TiPt2CoGe2 (space group P-6m2), at 3 GPa / PBEsol+DMFT / max. long-lived d moment (PM state) 0.405 Bohr magnetons / maximum short-time (τ = 0) d-shell moment 1.655 Bohr magnetons / QP mass enhancement 1.371
Ag1 Ga1 O8 S1 Se1 (space group C2/m, #12), C2/m order with 100% unlike pairs / r²SCAN / theoretical VBM–CBM gap 2.2 eV
Cd5S4Se (space group I4/m), +2% uniaxial strain along [001] / TM / optical absorption threshold at 10 per micron 2.590 eV / reflectance at 589 nm 30.42 % / RI at 589 nm 3.451 / Im(ñ) at 589 nm 0.165 / RI at 193 nm 1.510 / Im(ñ) at 193 nm 1.840
barium iron tantalate (Ba₂FeTaO₆) (space group P4/mmm, #123), -0.8% biaxial strain in the (001) plane / BLYP (remark: not the ground state) / V/N 14 A^3/atom
C1 Hf3 N2 Nb1 (space group Imm2, #44), +1% uniaxial strain along [001] / r²SCAN / average DOS within approximately ±0.2 eV of the Fermi level 0.392 states/eV per atom / E(ε) − E(0) 1.466 meV per atom / applied uniaxial stress (σ > 0 for tension) 3.723 GPa
Co1 Pd1 Pt1 Si3 (space group P4mm, #99), at 10 GPa / AM05 / average DOS within approximately ±0.2 eV of the Fermi level 0.480 states/eV per atom
Br6 Li2 Pd1 (space group R3̄, #148) / PET-OMat-S+D3(BJ) (machine-learned potential) / V/N 24 A^3/atom
Ba1 Ir1 O6 Pt1 (space group P312, #149) / r²SCAN / net magnetic moment μ 0.3 μ_B/atom
Ge2 Nb2 Ta1 V1 (space group Immm, #71), on the lattice of Zr2TaVGe2 / r²SCAN / K_0 127 GPa
C₅H₅N₃S (space group P1̄, #2) / MS1 (remark: doubtful) / directional harmonic mean hole mass ⟨1/m_h*⟩⁻¹ 5.328 m_e
PdSn3 (space group Pmmn), -0.5% biaxial strain in the (001) plane / PBEsol / E(ε) − E(0) 0.343 meV per atom / mean in-plane stress (negative in compression) -0.328 GPa
Mo1 Nb6 Pd1 (space group I4/mmm, #139) / MACE-MPA-0 (machine-learned potential) / C44 38.71 GPa / Poisson's ratio ν_H in the Hill approximation 0.391 / polycrystalline P-wave velocity 5.501 km s⁻¹ / polycrystalline transverse sound velocity 2.326 km s⁻¹ / Debye temperature from elastic wave velocities 302.1 K
NbPt4Se8Te2 (space group P3m1) / rVV10 / K_0 47 GPa
Cs2Sr2PAs (space group P4mm) / B1WC / theoretical VBM–CBM gap 2.0 eV
Ag1 Al1 Ge1 S4 (space group I4̄, #82), +2% uniaxial strain along [001] / SCAN0 / theoretical VBM–CBM gap 4.1 eV
VMnAl2 (space group P4/mmm), -3% biaxial strain in the (001) plane / HSE06 / average DOS within approximately ±0.2 eV of the Fermi level 0.313 states/eV per atom / spin polarisation in the vicinity of the Fermi level -29.15 % / max. atomic spin moment m_s 3.340 Bohr magnetons
Ba2 Cu1 Pt3 Sn4 (space group P4̄m2, #115) / HISS+SOC / average DOS within approximately ±0.2 eV of the Fermi level 0.402 states/eV per atom
Sb4Te3 (space group R-3m) / r²SCAN / formation energy per atom -0.1 eV/atom
TiSe3 (space group Cmcm), +1.2% biaxial strain in the (010) plane / HSE06+D3(BJ) / theoretical lowest direct band-gap energy E_dir 0.677 eV
Cd2 La1 Ni1 (space group Cmcm, #63) / BEEF-vdW / average DOS within approximately ±0.2 eV of the Fermi level 0.524 states/eV per atom
Mg3 Te4 Y1 (space group Cmmm, #65) / optPBE-vdW / reflectance at 589 nm 25.02 % / RI at 589 nm 2.977 / Im(ñ) at 589 nm 0.255 / RI at 193 nm 1.154 / Im(ñ) at 193 nm 2.100
Ca1 Mg1 Rh2 Si2 (space group P3̄m1, #164) / PBEsol / formation energy per atom -0.8 eV/atom
C₆H₂₂Br₄N₂Sn (space group P1̄, #2), at 2 GPa / r2SCAN+D3(BJ) (remark: doubtful) / directional harmonic mean hole mass ⟨1/m_h*⟩⁻¹ 2.323 m_e
C6H6S6 (space group P21/c) / rVV10 / V/N 13 A^3/atom; vs experimental value: volume 13.81 Å³/atom (293 K, diffraction)